First-principles data

When Ti5AlSb2 in C2/c, no. 15 is calculated with r²SCAN, the lattice constant a is 11.68 Å, the lattice constant b is 10.46 Å and the lattice constant c is 5.210 Å.

When Cs2Ga3 in Fmmm is calculated with r²SCAN, the lattice constant a is 8.768 Å, the lattice constant b is 8.768 Å and the lattice constant c is 16.63 Å.

We ran r²SCAN on Ti6C2NO3 in C2/m and found that its lattice constant a is 5.228 Å, its lattice constant b is 9.056 Å and its lattice constant c is 5.304 Å.

We ran r²SCAN on As_S (site 2 of 3) in Y3CuSiS7 in P63, no. 173 (1 out of 14) and found that its lattice constant a is 9.970 Å, its lattice constant c is 5.707 Å, its mean distance from the doped site to its nearest neighbour is 2.308 Å and its change in volume per atom is 1.132 %.

We ran GGA-PBEsol on Pd_Ni in HfPtNi4 in F-43m, no. 216 (1 out of 16) and found that its lattice constant a is 6.714 Å, its mean distance from the doped site to its 6 nearest neighbours is 2.436 Å and its change in volume per atom is 1.764 %.

When Si_P (site 1 of 2) in SnPSe3 in Pc, no. 7 (1 out of 8) is calculated with GGA-PBEsol, the lattice constant a is 6.799 Å, the lattice constant b is 7.631 Å, the lattice constant c is 11.51 Å, the mean distance from the doped site to its 4 nearest neighbours is 2.256 Å and the change in volume per atom is -0.710 %.

When Zn_Cu (next to 2 Co, 6 Cu and 4 Ni) in CoNiCu2 in P2/m, no. 10 (6.25% Zn doping) is calculated with GGA-PBEsol, the lattice constant a is 4.303 Å, the lattice constant b is 2.456 Å, the lattice constant c is 4.366 Å, the mean distance from the doped site to its 12 nearest neighbours is 2.496 Å and the change in volume per atom is 0.326 %.

We ran r²SCAN on Ti2W2CN in I-4m2, no. 119 and found that its lattice constant a is 4.226 Å, its lattice constant c is 8.347 Å, its density is 10.90 g/cm³, its mean distance to the nearest neighbour is 2.067 Å and its shortest distance between two atoms is 2.021 Å.

We ran HSE on Ge substituting for Be in wurtzite BeO in P63mc (1 in 36) and found that its lattice constant a is 2.705 Å, its lattice constant c is 4.431 Å, its mean distance from the doped site to its 4 nearest neighbours is 2.021 Å and its change in volume per atom is 3.115 %.

When H4MnO2Cl2 (C2/m) is measured, a = 7.406, b = 8.803, c = 3.688 Å (298 K, X-ray powder diffraction, on the paper's own axes). We ran r²SCAN on H4MnO2Cl2 in C2/m (remark: not the ground state) and found that its lattice constant a is 7.341 Å, its lattice constant b is 8.654 Å and its lattice constant c is 3.686 Å.

When B substituting for C in MnHgC4N4Se4 in I-4 (1 in 8) is calculated with GGA-PBEsol, the lattice constant a is 10.98 Å, the lattice constant c is 5.267 Å, the mean distance from the doped site to its nearest neighbour is 1.290 Å and the change in volume per atom is 0.910 %.

In the lab, Ta2FeB2 (P4/mbm) shows a = 5.862, c = 3.276 Å (powder X-ray diffraction refinement). When Ta2FeB2 in P4/mbm, no. 127 is calculated with r²SCAN, the lattice constant a is 5.900 Å and the lattice constant c is 3.231 Å.

When Ti substituting for Mo (next to 12 Fe and 4 Mo) in ScMo3Fe8 in P3m1 (1 in 9) is calculated with r²SCAN (remark: doubtful), the lattice constant a is 4.847 Å, the lattice constant c is 7.890 Å, the mean distance from the doped site to its 16 nearest neighbours is 2.861 Å and the change in volume per atom is 0.207 %.

We ran HSE on F_O (5-fold site) in Rb3FeO3 in C2/m, no. 12 (1 out of 12) and found that its lattice constant a is 7.473 Å, its lattice constant b is 11.53 Å, its lattice constant c is 7.009 Å, its mean distance from the doped site to its 2 nearest neighbours is 2.264 Å and its change in volume per atom is 3.018 %.

When Sr substituting for In in InSiTe3 in P-31m (12.5% Sr) is calculated with r²SCAN+D3(BJ), the lattice constant a is 7.101 Å, the lattice constant c is 7.299 Å, the mean distance from the doped site to its 6 nearest neighbours is 3.239 Å and the change in volume per atom is 1.742 %.

When Hg_Au in KAuSe in Cmcm, no. 63 (1 out of 8) is calculated with r²SCAN, the lattice constant a is 6.492 Å, the lattice constant b is 8.221 Å, the lattice constant c is 6.825 Å, the mean distance from the doped site to its 2 nearest neighbours is 2.803 Å and the change in volume per atom is 1.120 %.

We ran r²SCAN on Ge_Si in Sc6PdSi2 in P31m, no. 157 (1 out of 6) (remark: doubtful: the cells may differ in a second way, such as a distortion that only some of them made, so their differences needn't come from the stated change) and found that its lattice constant a is 7.346 Å, its lattice constant c is 3.948 Å, its mean distance from the doped site to its 9 nearest neighbours is 2.928 Å and its change in volume per atom is 0.080 %.

We ran r²SCAN+rVV10 on Cl substituting for S (1-fold site) in PbN2S2 in P212121 (1 in 16) and found that its lattice constant a is 4.172 Å, its lattice constant b is 7.591 Å, its lattice constant c is 12.38 Å, its mean distance from the doped site to its nearest neighbour is 1.744 Å and its change in volume per atom is 0.288 %.

When V2Pt3Zn in P4/mmm is calculated with r²SCAN, the lattice constant a is 2.730 Å, the lattice constant c is 11.36 Å, the density is 14.76 g/cm³, the mean distance to the nearest neighbour is 2.685 Å and the shortest distance between two atoms is 2.666 Å.

When Ge substituting for Ga (8-fold site) in Y2Pt4ZnGa3 in C222 (1 in 9) is calculated with GGA-PBEsol, the lattice constant a is 5.724 Å, the lattice constant b is 5.725 Å, the lattice constant c is 10.96 Å, the mean distance from the doped site to its 8 nearest neighbours is 2.706 Å and the change in volume per atom is 0.009 %.

We ran HSE on HgTe in P3221 and found that its lattice constant a is 4.724 Å and its lattice constant c is 10.34 Å.

When GaSiP in Cm, no. 8 is calculated with HSE, the lattice constant a is 6.665 Å, the lattice constant b is 3.848 Å, the lattice constant c is 9.754 Å, the density is 3.512 g/cm³, the mean distance to the nearest neighbour is 2.328 Å and the mean distance from Ga to its 4 nearest neighbours is 2.377 Å.

We ran r²SCAN on Br_S (site 1 of 3) in Zn8S3Se4Te in Pm, no. 6 (1 out of 6) and found that its lattice constant a is 6.941 Å, its lattice constant b is 4.023 Å, its lattice constant c is 13.13 Å, its mean distance from the doped site to its 4 nearest neighbours is 2.692 Å and its change in volume per atom is 3.090 %.

We ran r²SCAN on Ta2NbAl9 in I4/mmm, no. 139 and found that its lattice constant a is 3.835 Å and its lattice constant c is 25.58 Å.